Crystal  Symmetry  experiment  Method  Result
orthorhombic YGeSi  Cmcm  -  r²SCAN+rVV10  ρ 5.08 g/cm^3; formation energy with respect to competing phases 114 meV/atom; cohesive energy 4.99 eV/atom; Fermi-level density of states 0.44 per eV per atom
monoclinic V3Si4O10F2  C2/m  -  r²SCAN+rVV10  highest magnetic moment on any atom 2.17 μ_B; volume magnetization μ0M 0.00 T; E(lowest non-FM order) − E(FM) -173 meV per magnetic atom
tetragonal TiNiLi2O4  I-4m2  -  r2SCAN meta-GGA  ρ 4.44 g/cm^3; formation energy with respect to competing phases 35 meV/atom; cohesive energy 5.39 eV/atom
tetragonal Te5O4F22  I4/mmm  Te5O4F22 (I41/a): volume = 15.81 Å³/atom (diffraction)  r²SCAN+rVV10  atomic volume 19.3 Å3/atom